Computed values

Compound, Symmetry, System, Theory, Remark, Result, experiment
BaRu2B2(001) surface, #139, slab: large, the study of adsorption in HSE06+D4 (starting from r²SCAN's structures), -, energy of adsorption of hydrogen from D4-corrected HSE06 -0.291 eV, -
HgZn2Se3(010) surface, #9, -, band alignment in G0W0 (on r²SCAN's bands), -, "E_vac − E_VBM (G0W0, lowest-energy surface) 6.64 eV; G0W0 electron affinity 5.09 eV", -
M-fergusonite DyTaO4, -, -, HSE06, 4f levels left out, calculated bandgap 5.74 eV, -
Sc2MgO(10-10) surface, #194, -, r²SCAN+rVV10, -, surface energy γ 1.25 J/m^2, -
LaMoN2, #62, no spin, r2SCAN, -, ΔEf -1.10 eV per atom, -
GdCrO4, #141, -, r2SCAN, -, V/N 13.6 Å3/atom, volume = 13.66 Å³/atom (diffraction)
CaSeO3, #14, -, r2SCAN, -, optical dielectric constant calculated with r2SCAN 3.28, -
B-type Gd2Si2O7, -, -, r2SCAN, -, shear modulus μ 52 GPa; Young's modulus of elasticity 137 GPa, -
beta-HfNBr, -, -, r²SCAN+rVV10, -, calculated bandgap 2.10 eV, -
ErMnGe(210) surface, #62, -, r2SCAN, -, surface energy γ 1.29 J/m^2, -
Ti2MoPb, #123, -, r²SCAN+rVV10, -, bulk modulus K 143 GPa, -
Mg2Be17(11-23) surface, #166, -, r²SCAN+rVV10, -, surface energy γ 1.99 J/m^2, -
Zr3AlC(023) surface, #63, -, r2SCAN, -, surface energy γ 1.98 J/m^2, -
Ba3SeO6(111) surface, #12, -, r2SCAN, about 1.6 eV less on a face of like energy, VBM depth below vacuum (semi-local functional) 5.39 eV; χ (semilocal DFT) 1.94 eV, -
Mn2Pd3(001) surface, #139, -, RPBE, "on (001), next to Mn and Pd", RPBE dissociative adsorption energy of H2 (adjacent fragments) -0.24 eV, -
Sr3EuRhO6, #167, -, r2SCAN, -, magnetic moment per atom 0.00 μB/atom, -